We ran PET-OMat-S (machine-learned potential) on ZnTiN2 [P3m1] and found that its formation energy is -0.85 eV per atom.
When LuGa3 [I4/mmm] is calculated with PBEsol+SOC (remark: doubtful: it includes the strain energy of another functional's geometry), the formation energy is -0.46 eV per atom. Experimentally, LuGa3 (Pm-3m) has a formation enthalpy of -209 kJ/mol (high-temperature direct synthesis calorimetry).
We ran WC on In3Al2BP6 [P3m1] (remark: doubtful: it includes the strain energy of another functional's geometry) and found that its formation energy is -0.16 eV per atom.
We ran PET-OMat-S+D3(BJ) (machine-learned potential) on Cd4Hg2SeSTe4 [C222] and found that its formation energy is -0.33 eV per atom.